DFT results

r²SCAN gives UReB3 [P63/mmc] a volume per atom of 11.3 Å3/atom. Experiment gives it a volume of 11.40 Å³/atom (diffraction).
r²SCAN predicts that BPO4 [#13] has a volume per atom of 9.7 Å3/atom. Experimentally, BPO4 (P3121) has a volume of 9.48 Å³/atom (diffraction).
r²SCAN predicts that YRhGa [Pnma] has a volume per atom of 18.8 Å3/atom.
r²SCAN+rVV10 predicts that inverse Heusler SnNiMn2 has a volume per atom of 14.6 Å3/atom.
r²SCAN predicts that InNbOs2 [#225] has a volume per atom of 16.2 Å3/atom.
r²SCAN+rVV10 gives Sr2AsBr [R-3m] a volume per atom of 32.5 Å3/atom.
GGA-PBE gives Pb2SiO4 [P-421m] a volume per atom of 17.2 Å3/atom. Experimentally, Pb2SiO4 (C2) has a volume of 16.01 Å³/atom (diffraction).
r²SCAN+rVV10 predicts that Sn2B2O3Te2 [P3] has a volume per atom of 22.1 Å3/atom.